When barium triselenide (BaSe3) [No. 113] is calculated with r2SCAN+rVV10, the volume per atom is 28.2 Å3/atom. In experiments on BaSe3 (P-421m), the volume is 28.15 Å³/atom (diffraction). When In2Ru [No. 70] is calculated with DFT (r2SCAN), the volume per atom is 18.3 Å3/atom. We ran DFT (r2SCAN) on B2 ZrRu [Pm-3m] and found that its volume per atom is 17.3 Å3/atom. In experiments on it, the volume is 17.16 Å³/atom (diffraction). When AlZnY [No. 194] is calculated with DFT (r2SCAN), the volume per atom is 20.7 Å3/atom. We ran rev-vdW-DF2 on Ta2Te [P4/nmm] and found that its volume per atom is 21.6 Å3/atom. We ran DFT (r2SCAN) on FeMn3Si4 [No. 146] and found that its volume per atom is 11.6 Å3/atom. When Ni2Th3B2C3 [No. 139] is calculated with DFT (r2SCAN), the volume per atom is 14.4 Å3/atom. We ran DFT (r2SCAN) on Ag2HgTeBr2 [Cmc21] and found that its volume per atom is 30.6 Å3/atom.